{"formula": "Ag2GeS3", "sg": "Cc", "xc": "DFT-PBEsol", "volume [Å³ per atom]": 21.5, "lab value": "Ag2GeS3 (Cmc21): volume 22.06 Å³/atom (diffraction)"}
{"formula": "Rh4P4Se3S", "sg": "R3", "xc": "DFT-PBEsol", "volume [Å³ per atom]": 15.9}
{"formula": "BiHfCd", "sg": "Fmmm", "xc": "DFT-PBEsol", "volume [Å³ per atom]": 24.0}
{"formula": "InAlPt6", "sg": "Fm-3m", "xc": "r2SCAN+D3(BJ)", "volume [Å³ per atom]": 15.2}
{"formula": "AlZrMg", "sg": "P-62m", "xc": "DFT-r2SCAN", "volume [Å³ per atom]": 19.9}
{"formula": "CoRuMgGe", "sg": "F-43m", "xc": "DFT-PBEsol", "volume [Å³ per atom]": 12.8}
{"formula": "GaAlTe5", "sg": "I-4", "xc": "PET-OMat-S (machine-learned potential)", "volume [Å³ per atom]": 34.1}
{"formula": "Pt3W", "sg": "I4/mmm", "xc": "EAM (force field)", "volume [Å³ per atom]": 15.9}